Calculated properties

IrSI [Pmmn] | r²SCAN+rVV10 | electron mass (along b): 0.14 m_e | electron mass (along a): 3.4 m_e | electron mass (along c): 13 m_e
barium copper antimonide BaCu₂Sb₂ [P4/nmm, no. 129] | r²SCAN | colour CIELAB (L*): 69 | colour CIELAB (a*): -3 | colour CIELAB (b*): -9 | colour CIELAB (C*): 10
strontium ruthenium indium nitride Sr₂RuInN [P4/mmm, no. 123] | r²SCAN | elastic constant (C11): 115 GPa | elastic constant (C12): 7.3 GPa | elastic constant (C13): 41.3 GPa | elastic constant (C33): 290 GPa | elastic constant (C44): 42.6 GPa | elastic constant (C66): 8.5 GPa
C₈H₁₀O₄ [P-1, no. 2] | r²SCAN+rVV10 | distance to the next valence band: 0.10 eV
K2CuBr5 [I4mm] | r²SCAN+rVV10 | nearest neighbours (Cu–Br): 2.38 Å | nearest neighbours (K–Br): 3.42 Å
sodium lithium uranium selenide NaLi₃U₂Se₆ [C2/m, no. 12] | r²SCAN | plasma frequency: 0.50 eV | rms Fermi velocity: 0.76 ×10⁵ m/s | resistivity times mean free path: 223 ×10⁻¹⁶ Ω m² | lowest plasma frequency: 0.15 eV | highest plasma frequency: 0.82 eV | resistivity times mean free path along best axis: 102 ×10⁻¹⁶ Ω m²
calcium silver magnesium fluoride CaAg₂MgF₆ [P2₁/c, no. 14] | r²SCAN | field gradient Vzz (Ag): -3.15 ×10²¹ V/m² | field gradient's asymmetry (Ag): 0.37 | field gradient Vzz (Ca): 0.82 ×10²¹ V/m² | field gradient's asymmetry (Ca): 0.29 | quadrupole coupling size (Ca): 0.804 MHz | highest NQR line (Ca): 0.171 MHz
Mg-Cu-In compound MgCuIn [P-62m, no. 189] | r²SCAN | elastic constant (C11): 135 GPa | elastic constant (C12): 45.7 GPa | elastic constant (C13): 53.3 GPa | elastic constant (C33): 82.6 GPa | elastic constant (C44): 30.8 GPa
ScAgSi₂O₆ [C2/c, no. 15] | HSE06 | calculated least direct gap: 4.83 eV | calculated band gap with spin-orbit coupling: 4.69 eV
cerium silver bromide CeAgBr₆ [P-1, no. 2] | r²SCAN+rVV10 shifted to the HSE06 gap | refractive index at long wavelengths: 3.33 | electronic permittivity: 11.1 | refractive index at 589 nm: 1.90 | birefringence at long wavelengths: 2.574 | birefringence at 589 nm: 1.315 | onset of direct absorption at 1 per μm: 1.01 eV
MgAuAl4Ge2 [R-3m] | r²SCAN | shear modulus: 40.0 GPa | Young's modulus: 102 GPa | Poisson ratio: 0.28 | density: 5.14 g/cm³ | hydrostatic bulk modulus: 77.5 GPa | universal anisotropy index: 0.52
ZrCu₂TeSeS [C2/m, no. 12] | r²SCAN | bulk modulus: 44 GPa
Sr2AgGe [P21/m] | r²SCAN | colour CIELAB (L*): 75 | colour CIELAB (a*): 3 | colour CIELAB (b*): 6 | colour CIELAB (C*): 7
strontium calcium bismuth oxide Sr₃CaBi₂O₉ [P-1, no. 2] | r²SCAN | elastic constant (C24): -8.5 GPa | elastic constant (C25): -2.0 GPa | elastic constant (C26): -5.0 GPa | elastic constant (C34): 0.1 GPa | elastic constant (C35): -4.4 GPa | elastic constant (C36): -4.0 GPa
potassium barium bismuth oxide KBa₃BiO₆ [R-3c, no. 167] | r²SCAN shifted to the HSE06 gap | onset of direct absorption at 1 per μm: 3.52 eV | calculated onset above band gap: 0.25 eV | onset of direct absorption at 10 per μm: 3.93 eV | direct absorption at 589 nm: 0.00 per μm | efficiency of an ideal solar cell 0.5 μm thick by direct absorption: 1.2 %
La-Mn-Pt-Sn compound La₂MnPt₄Sn₃ [P-4m2, no. 115] | r²SCAN | energy of formation: -0.9 eV per atom
thallium manganese tin chloride Tl₃Mn₂SnCl₉ [P-3m1, no. 164] | r²SCAN+U+rVV10 | energy of formation: -1.3 eV per atom
Os₆Ba₄O₁₈Cl [I23, no. 197] | r²SCAN | shear modulus: 58.6 GPa | Young's modulus: 153 GPa | Poisson ratio: 0.30 | density: 8.06 g/cm³ | hydrostatic bulk modulus: 128 GPa | universal anisotropy index: 0.17
1T-TiLiS₂ | r²SCAN | magnetisation: 0.16 T | spin polarisation at Fermi level: 37 %
calcium scandium silicide CaScSi₂ [Amm2, no. 38] | r²SCAN | mean interband ε2 from 800 to 2500 nm: 16
rubidium thallium silver chloride RbTlAg₂Cl₄ [I222, no. 23] | r²SCAN with spin–orbit coupling | valence spin splitting: 0.00 meV | conduction spin splitting: 0.00 meV
YLaGeSe [R3m, no. 160] | r²SCAN+rVV10 | field gradient Vzz (Ge): 0.49 ×10²¹ V/m² | field gradient's asymmetry (Ge): 0.00 | quadrupole coupling size (Ge): 2.30 MHz | highest NQR line (Ge): 0.383 MHz | field gradient Vzz (Se): -2.90 ×10²¹ V/m² | field gradient's asymmetry (Se): 0.00
Sr2InSn4 [P21/m] | r²SCAN | volume: 31 Å³ per atom
cobalt palladium antimonide CoPdSb₄ [P2/m, no. 10] | r²SCAN | interband ε2 (0.5 eV): 29 | interband ε2 (0.75 eV): 22 | interband ε2 (1 eV): 18 | interband ε2 (1.25 eV): 24 | interband ε2 (1.5 eV): 29 | interband ε2 (2 eV): 35
USb2 [P4/nmm] | r²SCAN+rVV10 | states at the Fermi level: 0.57 per eV per atom
perovskite MnRbF₃ [Pm-3m, no. 221] | r²SCAN+U shifted to the HSE06 gap | onset of direct absorption at 10 per μm: 7.81 eV | direct absorption at 589 nm: 0.00 per μm | efficiency of an ideal solar cell 0.5 μm thick by direct absorption: 0.0 %
barium scandium phosphide BaSc₂P₂ [P-3m1, no. 164] | r²SCAN+rVV10 | states at the Fermi level per eV per atom of its element (Ba 5d): 0.74 | states at the Fermi level per eV per atom of its element (Sc 3d): 0.80 | states at the Fermi level per eV per atom of its element (P 3p): 0.034
Ta-Cr-Cu compound Ta₂Cr₃Cu [P6₃/mmc, no. 194] | r²SCAN | plasma frequency: 3.52 eV | rms Fermi velocity: 2.63 ×10⁵ m/s | resistivity times mean free path: 11.4 ×10⁻¹⁶ Ω m² | lowest plasma frequency: 3.48 eV | highest plasma frequency: 3.54 eV | resistivity times mean free path along best axis: 11.2 ×10⁻¹⁶ Ω m²
C7H15ClN2O4 [P1] | r²SCAN+rVV10 | volume: 8 Å³ per atom [expt.: volume 8.63 Å³/atom (293 K, diffraction)]
Nb5GaAs2 [I4/mcm] | r²SCAN | states at the Fermi level: 0.45 per eV per atom
Ti-Mn compound Ti₇Mn₂ [C2/m, no. 12] | r²SCAN | shear modulus: 60.3 GPa | Young's modulus: 158 GPa | Poisson ratio: 0.31 | density: 5.33 g/cm³ | hydrostatic bulk modulus: 137 GPa | universal anisotropy index: 0.59
ScCo2Ge2 [I4/mmm] | r²SCAN | colour CIELAB (L*): 71 | colour CIELAB (a*): 4 | colour CIELAB (b*): -3 | colour CIELAB (C*): 5